Computed values

Sn3SiGe2 (space group Imm2, No. 44), under biaxial strain of +1% in the (001) plane; DFT-LDA (remark: doubtful); D(E) averaged from about 0.2 eV below to about 0.2 eV above EF: 0.061 states/eV per atom
lithium niobium bismuth oxide Li2NbBiO6 (space group R3, No. 146), uniaxial strain ε = -1.6% along [1-100]; DFT (PBEsol); cell parameter along the c axis: 14.32 Å; ρ: 5.825 g cm⁻³; mean nearest-neighbour (NN) spacing: 2.007 Å; shortest Bi–neighbor distance in the first coordination shell: 2.065 Å; d_max from Bi to its first coordination shell: 2.208 Å; mean transverse normal strain: 0.608 %
thallium selenide TlSe (space group P6_3/mmc, No. 194), starting from the NiAs-type structure; DFT (PBE) (remark: doubtful); ⟨vF⟩: 6.831 10⁵ m/s
Li2AuSn (space group F-43m); SevenNet-l3i5 (machine-learned potential); atomic volume: 17.5 A^3/atom; vs experiment: volume 16.68 Å³/atom (diffraction)
Pd2CuPb (space group P-6m2), at 4 GPa; r2SCAN meta-GGA; cell length a: 3.113 Å; ρ: 11.76 g cm⁻³; mean nearest-neighbour (NN) spacing: 2.648 Å; mean bond length between the Pb site and its 12 nearest neighbours: 2.954 Å
ordered AlAs0.5Sb0.5 (space group P-4m2, No. 115), +2% strain along [110], no Poisson relaxation; PET-MAD-S 1.6 (machine-learned potential); frequency of the lowest Γ-point optical mode (negative values denote imaginary frequencies): 84.40 1/cm
2H-WSe2 (space group P63/mmc), +3% uniaxial strain along [11-20]; PBE+D3(BJ); strain-induced change in total energy: 9.669 meV per atom; uniaxial stress (tension positive): 5.063 GPa
PbGe2SiO8 (space group C2); DFT (PBE); ρ: 4.303 g cm⁻³; mean nearest-neighbour (NN) spacing: 1.742 Å; cell length a: 7.106 Å; b-axis length: 7.111 Å; cell parameter along the c axis: 7.768 Å; conventional-cell β: 90.27 degrees
NbSSe (space group P-6m2); PBE+D3(BJ); atomic volume: 19.9 A^3/atom
ordered Cd0.25Zn0.75S (space group P-43m, No. 215); DFT (PBEsol); G_Hill: 28.95 GPa; aggregate Young's modulus Y (VRH): 76.83 GPa; elastic tensor component C11: 98.12 GPa; elastic tensor component C12: 62.02 GPa; elastic tensor component C44: 39.72 GPa
Heusler MnCo2Si; DFT (PBEsol); calculated energy gap: 0.00 eV; vs experiment: band gap 0 eV (full-Heusler, metallic, no gap)
ZrPtAs2Br2 (space group Pm, No. 6); DFT-LDA; D(E) averaged from about 0.2 eV below to about 0.2 eV above EF: 0.259 states/eV per atom
fluorite CdF2; HSE06@PBE; calculated minimum vertical band gap: 5.501 eV; vs experiment: smallest direct gap 8.7 eV
lead oxide PbO, sheet; DFT-LDA; IP: 5.04 eV
indium sulfide InS (space group C2/m, No. 12), under biaxial strain of +1% in the (001) plane; r2SCAN+rVV10; harmonic average of the effective mass of holes over crystal directions: 0.354 m₀; strain-induced change in total energy: 1.168 meV per atom; half-trace of the in-plane stress tensor (compression negative): 0.804 GPa
BiSb3Se4Te2, sheet, biaxially strained in plane by -1.6%; r2SCAN+rVV10; CBM depth below vacuum: 4.57 eV
In2GaAsSb2 (space group P3m1, No. 156), at 6 gigapascals; DFT (PBE); volumetric strain: -10.35 %
TiMoGeSi3 (space group Amm2, No. 38); r2SCAN meta-GGA; atomic volume: 14.1 A^3/atom
AlOCl, sheet; DFT (PBEsol); mean 2D Young's modulus: 156.9 N/m
ordered ZnS0.25Se0.75 (space group Pm, No. 6); PBE0@PBE; calculated minimum vertical band gap: 3.299 eV
ordered Ga0.25In0.75N (space group Pm, No. 6), under biaxial strain of -1% in the (001) plane; PET-MAD-S 1.6 (machine-learned potential); atomic volume: 14.3 A^3/atom
Cd4TeSeS2 (space group Cm, No. 8); SevenNet-l3i5 (machine-learned potential); atomic volume: 29.5 A^3/atom
PbHfO2S (space group P4/mmm, No. 123), at 9 gigapascals; DFT (PBE); calculated minimum vertical band gap: 1.420 eV
GeZn2PAs (space group P4mm, No. 99); LAK (remark: doubtful: the gap is so narrow that the bands may be crossed or inverted); calculated minimum vertical band gap: 0.745 eV
HfCr2N3 (space group I4/mmm); r2SCAN meta-GGA; D(E) averaged from about 0.2 eV below to about 0.2 eV above EF: 0.215 states/eV per atom; spin polarization near EF: 10.08 %; maximum site-projected spin moment: 2.816 Bohr magnetons
tin tungsten oxide SnWO5 (space group Pmm2, No. 25); r2SCAN meta-GGA; calculated minimum vertical band gap: 0.892 eV
Bi2Sb2Se3Te3 (space group Cm, No. 8); HSE03 (remark: doubtful: the step to a band edge, which was taken from another method's bands, may not hold here); calculated minimum vertical band gap: 0.309 eV
ordered Hf0.5Zr0.5C (space group Fd-3m, No. 227); LAK (remark: doubtful: it includes the strain energy of another functional's geometry); total energy with respect to the R-3m-ordered phase: -0.004 meV per atom
Pb2ZrGeO6 (space group Amm2, No. 38); r2SCAN+rVV10; bulk elastic modulus: 111 GPa
tantalum tungsten boride TaWB2 (space group R-3m, No. 166); MACE-MPA-0 (machine-learned potential); E_f: -0.45 eV per atom
intermetallic HfZrW2Mo2 (space group Imm2, No. 44); PET-MAD-S 1.6 (machine-learned potential); G_Hill: 81.96 GPa; aggregate Young's modulus Y (VRH): 212.3 GPa
Cd2Hg2S3Te (space group P3m1, No. 156); r2SCAN+D3(BJ) (remark: doubtful: it includes the strain energy of another functional's geometry); E_f: -0.45 eV per atom